First-principles data

- BSe, Al substituting for B in a sheet, 1 in 32: vdW-DF3-opt2 theoretical largest Eg near the Fermi energy 2.546 eV, theoretical energy gap between occupied and unoccupied states 2.546 eV
- cubic Ba2IrZnO6 (Fm-3m), S substitutional on O, 16.7% S: HSE06 (remark: not the ground state) theoretical largest Eg near the Fermi energy 1.597 eV, theoretical energy gap between occupied and unoccupied states 1.597 eV, net magnetic moment of the simulation cell (spin only) 3 μB, maximum atom-resolved spin moment 1.189 μB
- rhombohedral HgZn3Te4 (R3m), Al substitutional on Zn (site 3 of 3), 16.7% Al: HSE06 (remark: doubtful) theoretical largest Eg near the Fermi energy 0.354 eV
- In7P3As4 (Imm2): r²SCAN theoretical largest Eg near the Fermi energy 0.441 eV, theoretical energy gap between occupied and unoccupied states 0.441 eV
- rhombohedral trizirconium tetranitride (R-3m), neutral N vacancy defect (4-fold site), 28-atom cell: HSE06 theoretical largest Eg near the Fermi energy 0.986 eV, theoretical energy gap between occupied and unoccupied states 0.000 eV; vs lab value: undoped Zr3N4 (cubic Th3P4 type, I-43d): band gap = 1.6 eV (direct; spectroscopy combined with theory, soft X-ray spectroscopy)
- orthorhombic Ca2TiO4 (Fddd): DD-RSH-CAM theoretical largest Eg near the Fermi energy 7.075 eV, theoretical energy gap between occupied and unoccupied states 7.075 eV
- hexagonal yttrium indate (P63cm), Pt substitutional on In, 1 in 6: r2SCAN+rVV10 (remark: doubtful) theoretical largest Eg near the Fermi energy 1.159 eV; vs lab value: undoped YInO3 (P63cm): band gap = 3.8 eV (powder, diffuse reflectance edge)
- 3C-SiC (F-43m), Re substituting for Si, 1 in 27: LDA (remark: doubtful: the moment doesn't fit the electron count, so bands are partly filled on this k-mesh) theoretical largest Eg near the Fermi energy 0.991 eV, theoretical energy gap between occupied and unoccupied states 0.000 eV; vs lab value: undoped SiC (cubic, F-43m): band gap = 2.39 eV (300 K)
- GeSi11 (P31m), Al substituting for Si (site 5 of 5), 1 in 66: PBEsol theoretical largest Eg near the Fermi energy 0.239 eV, theoretical energy gap between occupied and unoccupied states 0.000 eV
- Ba3Hf2ZrO9 (P-3m1), neutral O vacancy (next to 1 Hf and 1 Zr), 45-atom cell: HSE06 theoretical largest Eg near the Fermi energy 3.570 eV, theoretical energy gap between occupied and unoccupied states 1.332 eV
- orthorhombic Cu2SiS3 (Cmc21), vanadium substitutional on Si, 1 in 6: TPSSh (remark: doubtful) theoretical largest Eg near the Fermi energy 0.910 eV; vs lab value: undoped Cu2SiS3 (phase not stated): band gap = 2.56 eV
- SrGe2As2, neutral Sr vacancy defect in a sheet, 35-atom cell: LDA theoretical largest Eg near the Fermi energy 0.364 eV, theoretical energy gap between occupied and unoccupied states 0.000 eV
- monoclinic Sr2MoO5 (C2/m): SCAN theoretical largest Eg near the Fermi energy 2.676 eV, theoretical energy gap between occupied and unoccupied states 2.676 eV
- orthorhombic ZnInNO (Pmc21): r2SCAN+D3(BJ) theoretical largest Eg near the Fermi energy 0.228 eV, theoretical energy gap between occupied and unoccupied states 0.228 eV
- MgO2 (Pa-3), Rh substituting for Mg, 1 in 8: DD-r2SCANH theoretical largest Eg near the Fermi energy 3.182 eV, theoretical energy gap between occupied and unoccupied states 0.000 eV, net magnetic moment of the simulation cell (spin only) 1 μB, maximum atom-resolved spin moment 0.762 μB; vs lab value: MgO2 (Pa-3): optical gap = 4.41 eV (nanostructure, UV-Vis absorption)
- geikielite (magnesium titanium trioxide), Hf substitutional on Ti, 12.5% Hf: HSE06 theoretical largest Eg near the Fermi energy 5.369 eV, theoretical energy gap between occupied and unoccupied states 5.369 eV; vs lab value: undoped MgTiO3 (geikielite, R-3): band gap = 3.7 eV
- tetragonal Ga4Al3P7 (I-4m2), O substitutional on P (site 3 of 4), 7.14% O: HSE06 (remark: doubtful: the cells may differ in a second way, such as a distortion that only some of them made, so their differences needn't come from the stated change) theoretical largest Eg near the Fermi energy 1.124 eV
- monoclinic In8P6AsSb (Pm): HSE12 theoretical largest Eg near the Fermi energy 0.721 eV, theoretical energy gap between occupied and unoccupied states 0.721 eV
- monoclinic SrPb2O2Cl2 (C2/m): rSCAN theoretical largest Eg near the Fermi energy 2.744 eV, theoretical energy gap between occupied and unoccupied states 2.744 eV
- LuH2O2Cl (Pnma), Br substituting for Cl, 1 in 8: HSE06 theoretical largest Eg near the Fermi energy 6.126 eV, theoretical energy gap between occupied and unoccupied states 6.126 eV
- La3NbO7 (Cmcm), Ca substituting for La (4-fold site), 8.33% Ca: HISS theoretical largest Eg near the Fermi energy 4.190 eV, theoretical energy gap between occupied and unoccupied states 0.807 eV, net magnetic moment of the simulation cell (spin only) 1 μB, maximum atom-resolved spin moment 0.254 μB; vs lab value: undoped La3NbO7 (phase not stated): band gap = 3.9 eV (powder)
- WAlO4 (C2/m), Au substituting for W, 1 in 6: DD-PBE0 (remark: doubtful) theoretical largest Eg near the Fermi energy 1.937 eV
- rhombohedral GST-124 (R3m), Zn substitutional on Ge, 1 in 4: LDA theoretical largest Eg near the Fermi energy 0.413 eV, theoretical energy gap between occupied and unoccupied states 0.413 eV
- monoclinic In3GaSeS3 (Pm): r2SCAN0 theoretical largest Eg near the Fermi energy 3.084 eV, theoretical energy gap between occupied and unoccupied states 3.084 eV